First-principles data

## strontium titanate in P63/mmc, +1.2% isotropic strain within the (0001) plane
DFT (PBEsol) results
calculated smallest direct gap: 1.761 eV
experiment: unstrained SrTiO3 (Pm-3m): smallest direct gap 3.85 eV (spectroscopic ellipsometry at room temperature)

## RbNaO in P4/nmm, at p = 1.5 GPa
WC results
calculated smallest direct gap: 1.230 eV

## InGaO3 in R32, -1.5% isotropic strain within the (11-20) plane
PW91 results
calculated smallest direct gap: 1.666 eV
experiment: unstrained InGaO3 (β-Ga2O3 type, C2/m): band gap 3.3 eV (approximate)

## tetragonal lead titanate in P4mm, uniaxial [001] strain of +0.8%
PW91 results
calculated smallest direct gap: 2.903 eV

## ordered GeS0.25Se0.5Te0.25 in Pm, strained +1.12% in shear between [100] and [010]
HSE06@PBE results
calculated smallest direct gap: 1.096 eV

## rock salt magnesium selenide in Fm-3m
HSE06 hybrid DFT results
calculated smallest direct gap: 3.612 eV
experiment: MgSe (zincblende, F-43m): band gap 4.0 eV

## ordered Hf0.5Zr0.5O2 in P-4m2, uniaxial [001] strain of +1.2%
revPBE results
calculated smallest direct gap: 4.348 eV

## hafnium triselenide, two-dimensional (2D) nanosheet
DFT (PBEsol) results
calculated smallest direct gap: 0.508 eV

## zircon-type hafnium silicate, strained +4.5% in shear between [110] and [001]
SCAN results
calculated smallest direct gap: 6.316 eV

## SnSi5C6 in P3m1, uniaxial [0001] strain of +2%
HSE06@PBE results
calculated smallest direct gap: 3.113 eV

## HfWO5 in Pmn21
RPBE results
calculated smallest direct gap: 1.035 eV

## Ba2BiTaO6 in C2/m
DFT (PBEsol) results
calculated smallest direct gap: 2.436 eV
experiment: Ba2BiTaO6 (R-3): band gap 3.2 eV (film, 40 nm, optical absorption)

## Ba2ZrSnO6 in P4/mmm
DFT (PBEsol) results
calculated smallest direct gap: 2.531 eV
experiment: BaZr0.5Sn0.5O3 (alloy, Pm-3m): band gap 4.2 eV (UV-vis diffuse reflectance at room temperature)

## LaAlZrO5 in Amm2, at p = 6 GPa
HSE06 hybrid DFT results
calculated smallest direct gap: 5.103 eV

## CaCd2P2 in P-3m1, +2% isotropic strain within the (0001) plane
HSE06@PBE results
calculated smallest direct gap: 1.411 eV
experiment: unstrained CaCd2P2 (P-3m1): band gap 1.58 eV (powder, photoluminescence)

## YGa5N6 in P-3m1
PBE0@PBE results
calculated smallest direct gap: 2.775 eV

## Cd6S2SeTe3 in Cm, +2% isotropic strain within the (001) plane
HSE06@PBE results
calculated smallest direct gap: 1.377 eV

## InSbSTe2, sheet
revTPSS results
calculated smallest direct gap: 0.995 eV

## Sn2BiPCl2, sheet
r2SCAN+SOC results
calculated smallest direct gap: 0.542 eV

## B2NP in R3m, +2% biaxial strain in the (0001) plane
GW (G0W0 from PBE) results
calculated smallest direct gap: 2.388 eV

## ordered Sc0.5Al0.5N in Pmmn
RPBE results
calculated smallest direct gap: 0.972 eV

## Cu2LiScF6 in Fm-3m, at p = 6 GPa
r2SCAN meta-GGA results
calculated smallest direct gap: 0.584 eV

## GeHf2O6 in C222, at p = 2 GPa
HSE06@PBE results
calculated smallest direct gap: 6.258 eV

## In3Ga2AlP6 in P3m1
DFT (PBEsol) results
calculated smallest direct gap: 0.731 eV